| compound | symmetry | case | method | result | experiment |
|---|---|---|---|---|---|
| YZnPO | R-3m | - | Boltzmann equation in r2SCAN | Wigner coherence term as a fraction of the total lattice thermal conductivity at room temperature (r2SCAN, Boltzmann transport) 2 %; orientationally averaged κ$_{lat}$ at room temperature from r2SCAN 8.6 W/(m·K); max/min LTC anisotropy at room temperature (DFT-r2SCAN + BTE) 1.63; κ$_{lat}$ along the lowest-conductivity axis (T = 300 K, BTE, r²SCAN) 6.03 W/(m·K); average relative linewidth ⟨Γ/ω⟩ at room temperature from the r2SCAN phonon Boltzmann equation 2.0 % | - |
| LiNdTi$_2$O$_6$ | Pmc2$_1$ | - | Boltzmann equation in r2SCAN | Wigner coherence term as a fraction of the total lattice thermal conductivity at room temperature (r2SCAN, Boltzmann transport) 15 %; orientationally averaged κ$_{lat}$ at room temperature from r2SCAN 4.31 W/(m·K); max/min LTC anisotropy at room temperature (DFT-r2SCAN + BTE) 1.04; κ$_{lat}$ along the lowest-conductivity axis (T = 300 K, BTE, r²SCAN) 4.24 W/(m·K); average relative linewidth ⟨Γ/ω⟩ at room temperature from the r2SCAN phonon Boltzmann equation 2.7 % | - |
| wurtzite-derived ZnTiN$_2$ | - | - | Boltzmann equation in r2SCAN | Wigner coherence term as a fraction of the total lattice thermal conductivity at room temperature (r2SCAN, Boltzmann transport) 1 %; directionally averaged lattice thermal conductivity κ$_L$ at room temperature from the r2SCAN phonon BTE 24.80 W/(m·K); max/min LTC anisotropy at room temperature (DFT-r2SCAN + BTE) 1.02; smallest principal value of the lattice thermal conductivity tensor at room temperature calculated with the r²SCAN functional 24.70 W/(m·K); average relative linewidth ⟨Γ/ω⟩ at room temperature from the r2SCAN phonon Boltzmann equation 1.2 % | - |
| Ca3AsN | Pnma | - | Boltzmann equation in r2SCAN | Wigner coherence term as a fraction of the total lattice thermal conductivity at room temperature (r2SCAN, Boltzmann transport) 17 %; orientationally averaged κ$_{lat}$ at room temperature from r2SCAN 2.36 W/(m·K); max/min LTC anisotropy at room temperature (DFT-r2SCAN + BTE) 1.08; κ$_{lat}$ along the lowest-conductivity axis (T = 300 K, BTE, r²SCAN) 2.27 W/(m·K); average relative linewidth ⟨Γ/ω⟩ at room temperature from the r2SCAN phonon Boltzmann equation 2.8 % | - |
| BaVN$_2$ | Cmce | - | Boltzmann equation in r2SCAN | Wigner coherence term as a fraction of the total lattice thermal conductivity at room temperature (r2SCAN, Boltzmann transport) 7 %; directionally averaged lattice thermal conductivity κ$_L$ at room temperature from the r2SCAN phonon BTE 3.43 W/(m·K) | - |
| Sr$_2$CeO$_4$ | Pbam | - | Boltzmann equation in r2SCAN | Wigner coherence term as a fraction of the total lattice thermal conductivity at room temperature (r2SCAN, Boltzmann transport) 5 %; orientationally averaged κ$_{lat}$ at room temperature from r2SCAN 6.27 W/(m·K); max/min LTC anisotropy at room temperature (DFT-r2SCAN + BTE) 1.53; κ$_{lat}$ along the lowest-conductivity axis (T = 300 K, BTE, r²SCAN) 5.28 W/(m·K); average relative linewidth ⟨Γ/ω⟩ at room temperature from the r2SCAN phonon Boltzmann equation 2.3 % | - |
| jadeite (NaAlSi2O6) | C2/c | - | Boltzmann equation in r2SCAN | Wigner coherence term as a fraction of the total lattice thermal conductivity at room temperature (r2SCAN, Boltzmann transport) 7 %; orientationally averaged κ$_{lat}$ at room temperature from r2SCAN 8.89 W/(m·K); max/min LTC anisotropy at room temperature (DFT-r2SCAN + BTE) 1.48; κ$_{lat}$ along the lowest-conductivity axis (T = 300 K, BTE, r²SCAN) 7.54 W/(m·K); average relative linewidth ⟨Γ/ω⟩ at room temperature from the r2SCAN phonon Boltzmann equation 1.4 % | thermal conductivity 5.62 W/(m K) (jadeite, 298 K) |
| Na$_3$Ti$_2$O$_2$(PO$_4$)$_2$F | Fmm2 | - | r2SCAN | Wigner coherence term as a fraction of the total lattice thermal conductivity at room temperature (r2SCAN, Boltzmann transport) 24 %; max/min LTC anisotropy at room temperature (DFT-r2SCAN + BTE) 1.80; κ$_{lat}$ along the lowest-conductivity axis (T = 300 K, BTE, r²SCAN) 1.38 W/(m·K); average relative linewidth ⟨Γ/ω⟩ at room temperature from the r2SCAN phonon Boltzmann equation 3.9 %; r2SCAN-BTE phonon thermal conductivity at room temperature, maximised over all directions 2.49 W/(m·K); phonon mean-free-path at a normalised accumulated thermal conductivity of 0.5 at room temperature (Peierls–Boltzmann equation, r²SCAN) 3.5 nm | - |
| α-MgH$_2$ | - | - | Boltzmann equation in r2SCAN | Wigner coherence term as a fraction of the total lattice thermal conductivity at room temperature (r2SCAN, Boltzmann transport) 0.0 %; orientationally averaged κ$_{lat}$ at room temperature from r2SCAN 37.6 W/(m·K); max/min LTC anisotropy at room temperature (DFT-r2SCAN + BTE) 1.46; κ$_{lat}$ along the lowest-conductivity axis (T = 300 K, BTE, r²SCAN) 32.61 W/(m·K); average relative linewidth ⟨Γ/ω⟩ at room temperature from the r2SCAN phonon Boltzmann equation 0.9 % | - |
| β-LaSc$_3$(BO$_3$)$_4$ | R32 | - | r2SCAN | Wigner coherence term as a fraction of the total lattice thermal conductivity at room temperature (r2SCAN, Boltzmann transport) 23 %; r2SCAN anisotropy ratio (max/min) of the lattice thermal conductivity κ$_L$ at room temperature 1.1; smallest principal value of the lattice thermal conductivity tensor at room temperature calculated with the r²SCAN functional 2.57 W/(m·K); average frequency-normalised phonon broadening at room temperature at the r2SCAN level 2.8 %; r2SCAN-BTE phonon thermal conductivity at room temperature, maximised over all directions 2.79 W/(m·K); phonon mean-free-path at a normalised accumulated thermal conductivity of 0.5 at room temperature (Peierls–Boltzmann equation, r²SCAN) 4.8 nm | - |
| Ba2Si3O8 | P21/c | - | Boltzmann equation in r2SCAN | Wigner coherence term as a fraction of the total lattice thermal conductivity at room temperature (r2SCAN, Boltzmann transport) 26 %; average frequency-normalised phonon broadening at room temperature at the r2SCAN level 3.0 % | - |
| SiO$_2$ | I-42d | - | r2SCAN | Wigner coherence term as a fraction of the total lattice thermal conductivity at room temperature (r2SCAN, Boltzmann transport) 5 %; max/min LTC anisotropy at room temperature (DFT-r2SCAN + BTE) 1.13; κ$_{lat}$ along the lowest-conductivity axis (T = 300 K, BTE, r²SCAN) 10.11 W/(m·K); average frequency-normalised phonon broadening at room temperature at the r2SCAN level 2.4 %; r2SCAN-BTE phonon thermal conductivity at room temperature, maximised over all directions 11.43 W/(m·K); phonon mean-free-path at a normalised accumulated thermal conductivity of 0.5 at room temperature (Peierls–Boltzmann equation, r²SCAN) 9.3 nm | - |
| Be$_3$WN$_4$ | P6$_3$mc | - | Boltzmann equation in r2SCAN | Wigner coherence term as a fraction of the total lattice thermal conductivity at room temperature (r2SCAN, Boltzmann transport) 2 %; orientationally averaged κ$_{lat}$ at room temperature from r2SCAN 23.6 W/(m·K); max/min LTC anisotropy at room temperature (DFT-r2SCAN + BTE) 1.22; κ$_{lat}$ along the lowest-conductivity axis (T = 300 K, BTE, r²SCAN) 22.01 W/(m·K); average relative linewidth ⟨Γ/ω⟩ at room temperature from the r2SCAN phonon Boltzmann equation 0.7 % | - |
| CdSnF$_6$ | R-3 | - | Boltzmann equation in r2SCAN | Wigner coherence term as a fraction of the total lattice thermal conductivity at room temperature (r2SCAN, Boltzmann transport) 13 %; orientationally averaged κ$_{lat}$ at room temperature from r2SCAN 2.44 W/(m·K); max/min LTC anisotropy at room temperature (DFT-r2SCAN + BTE) 1.37; κ$_{lat}$ along the lowest-conductivity axis (T = 300 K, BTE, r²SCAN) 2.17 W/(m·K); average relative linewidth ⟨Γ/ω⟩ at room temperature from the r2SCAN phonon Boltzmann equation 5.1 % | - |
| Na$_6$ZrO$_5$ | I4mm | - | Boltzmann equation in r2SCAN | Wigner coherence term as a fraction of the total lattice thermal conductivity at room temperature (r2SCAN, Boltzmann transport) 14 %; orientationally averaged κ$_{lat}$ at room temperature from r2SCAN 3.7 W/(m·K); max/min LTC anisotropy at room temperature (DFT-r2SCAN + BTE) 1.00; κ$_{lat}$ along the lowest-conductivity axis (T = 300 K, BTE, r²SCAN) 3.70 W/(m·K); average relative linewidth ⟨Γ/ω⟩ at room temperature from the r2SCAN phonon Boltzmann equation 3.7 % | - |
| Ba$_2$LaGaO$_5$ | Pbcm | - | Boltzmann equation in r2SCAN | Wigner coherence term as a fraction of the total lattice thermal conductivity at room temperature (r2SCAN, Boltzmann transport) 36 %; orientationally averaged κ$_{lat}$ at room temperature from r2SCAN 1.42 W/(m·K); max/min LTC anisotropy at room temperature (DFT-r2SCAN + BTE) 1.15; κ$_{lat}$ along the lowest-conductivity axis (T = 300 K, BTE, r²SCAN) 1.32 W/(m·K); average relative linewidth ⟨Γ/ω⟩ at room temperature from the r2SCAN phonon Boltzmann equation 4.9 % | - |
| Nb$_3$SbS$_6$ | P6$_3$/mcm | - | Boltzmann equation in r2SCAN | Wigner coherence term as a fraction of the total lattice thermal conductivity at room temperature (r2SCAN, Boltzmann transport) 2 %; directionally averaged lattice thermal conductivity κ$_L$ at room temperature from the r2SCAN phonon BTE 7.04 W/(m·K) | - |
| TcP$_3$ | Pnma | - | r2SCAN | Wigner coherence term as a fraction of the total lattice thermal conductivity at room temperature (r2SCAN, Boltzmann transport) 1 %; r2SCAN anisotropy ratio (max/min) of the lattice thermal conductivity κ$_L$ at room temperature 1.6; smallest principal value of the lattice thermal conductivity tensor at room temperature calculated with the r²SCAN functional 20.83 W/(m·K); average frequency-normalised phonon broadening at room temperature at the r2SCAN level 0.4 %; r2SCAN-BTE phonon thermal conductivity at room temperature, maximised over all directions 33.73 W/(m·K); phonon mean-free-path at a normalised accumulated thermal conductivity of 0.5 at room temperature (Peierls–Boltzmann equation, r²SCAN) 81.4 nm | - |
| La$_4$O$_4$SeS | P-3m1 | temperature: 300 | r2SCAN | Wigner coherence term as a fraction of the total lattice thermal conductivity at room temperature (r2SCAN, Boltzmann transport) 2 %; τ$_{4ph}$⁻¹/τ$_{tot}$⁻¹ for heat-carrying modes (r2SCAN-BTE, T = 300 K) 4 % | - |
| Li$_{10}$Zn$_4$O$_9$ | P4$_2$/nmc | - | Boltzmann equation in r2SCAN | Wigner coherence term as a fraction of the total lattice thermal conductivity at room temperature (r2SCAN, Boltzmann transport) 13 %; average relative linewidth ⟨Γ/ω⟩ at room temperature from the r2SCAN phonon Boltzmann equation 2.3 % | - |
| CaZn2P2 | P-3m1 | - | Boltzmann equation in r2SCAN | Wigner coherence term as a fraction of the total lattice thermal conductivity at room temperature (r2SCAN, Boltzmann transport) 2 %; directionally averaged lattice thermal conductivity κ$_L$ at room temperature from the r2SCAN phonon BTE 6.33 W/(m·K); max/min LTC anisotropy at room temperature (DFT-r2SCAN + BTE) 1.47; κ$_{lat}$ along the lowest-conductivity axis (T = 300 K, BTE, r²SCAN) 4.82 W/(m·K); average relative linewidth ⟨Γ/ω⟩ at room temperature from the r2SCAN phonon Boltzmann equation 2.4 %; r2SCAN lattice thermal conductivity at room temperature for a grain size of 50 nm 3.2 W/(m·K) | thermal conductivity 3.3 W/(m K) (295 K, experimental lattice thermal conductivity) |